Simulation summary

r2SCAN+rVV10 predicts that elpasolite Cs$_2$NaUCl$_6$ has a formation energy from the elements of -2.33 eV atom⁻¹. In experiments on it, the formation enthalpy is -2200 kJ/mol (298.15 K, solution calorimetry).
DFT (r2SCAN) predicts that tetragonal Ta$_2$Ru$_4$BeAs in P4/mmm has a formation energy from the elements of -0.34 eV atom⁻¹.
r2SCAN+rVV10 gives trigonal Rb$_2$LiIrI$_6$ in P$\bar{3}$m1 a formation energy from the elements of -1.00 eV atom⁻¹.
DFT (r2SCAN) predicts that LuIr2B2 in P6222 has a formation energy from the elements of -0.78 eV atom⁻¹.